DFT results

formula  symmetry  system  theory  remark  average volume per atom [Å³ per atom]  measured
tetragonal WAs  #109  -  PET-OMAD-S (machine-learned potential)  -  16.0  -
monoclinic GeSiN$_2$O  #4  -0.75% biaxial strain parallel to (100)  revPBE+D3(BJ)-ATM  -  12.6  -
monoclinic AlAg  #6  -1.5% biaxial strain parallel to (001)  PET-OMAD-S (machine-learned potential)  -  15.9  unstrained AlAg (R-3m): volume 17.18 Å³/atom (diffraction)
antifluorite SnMg$_2$  #225  -  AM05  -  25.9  volume 25.73 Å³/atom (diffraction)
monoclinic Ni$_3$PdSi$_4$  #6  +1.2% [001] uniaxial strain  GGA-PBEsol  -  12.6  -
rhombohedral Si$_4$Ge$_5$C  #160  -  PET-MAD-S 1.6 (machine-learned potential)  -  19.5  -
Ti3Nb2VN6  Amm2  -  PET-OMat-S (machine-learned potential)  -  9.9  -
InAlO3  Cm  -0.8% biaxial strain in the (010) plane  PET-OMAD-S (machine-learned potential)  -  11.0  -
cubic HfSr$_2$GeO$_6$  #225  -  MACE-MPA-0+D3(BJ) (machine-learned potential)  -  12.4  -
CoAuSn8  C222  -  optB86b-vdW  -  23.9  -
CsCl-type IrLu  -  -  GGA-PBEsol  -  18.2  volume 18.46 Å³/atom (diffraction)
monoclinic Zn$_5$Mg$_3$O$_8$  #6  -  GGA-PBE  -  12.3  -
beta-Y$_2$Si$_2$O$_7$  -  +0.8% biaxial strain parallel to (100)  GGA-PBE  -  13.4  unstrained Y2Si2O7 (C2/m): volume 12.92 Å³/atom (280 K, diffraction)
rhombohedral Al$_3$GaO$_6$  #155  -  GGA-PBE  -  9.1  -
Mg2CrB6  P6/mmm  -  PET-OMat-S (machine-learned potential)  -  8.9  -
trigonal ZnCd$_5$S$_6$  #156  +1% biaxial strain parallel to (0001)  GGA-PBE  -  25.8  -
monoclinic Hf$_2$VS$_2$Se$_4$  #12  -  PBE+D3(BJ)  doubtful  21.3  -
rhombohedral Bi2SSeTe  R3m, rhombohedral  -  r2SCAN+D4  -  30.1  -
trigonal Te  #152  -  PET-MAD-S 1.6 (machine-learned potential)  -  36.5  volume 33.99 Å³/atom (diffraction)
ε-TaN  #189  +1% biaxial strain parallel to (0001)  PET-OMat-S (machine-learned potential)  -  11.7  unstrained TaN (P-62m): volume 11.34 Å³/atom (diffraction)
rhombohedral MgCaPBr  #160  -  MACE-MPA-0+D3(BJ) (machine-learned potential)  -  23.8  -
tetragonal Ga$_5$P$_4$As  #82  -  PBE+D3  -  21.4  -
Pb2FeTaO6  Pmm2  at 1.5 GPa  MACE-MPA-0 (machine-learned potential)  -  13.4  -
trigonal InAsO$_4$  #152  +1.6% biaxial strain parallel to (0001)  GGA-PBEsol  -  15.3  -